Simulation summary

Experimentally, TmBO3 (P63/mcm) has a volume of 10.88 Å³/atom (diffraction). PBE predicts that calcite-type TmBO$_3$ has a volume of 11.6 Å³/atom.
r²SCAN+rVV10 gives Li$_2$ZrTeO$_6$ (R3, no. 146) a net moment of 0.00 μB/atom.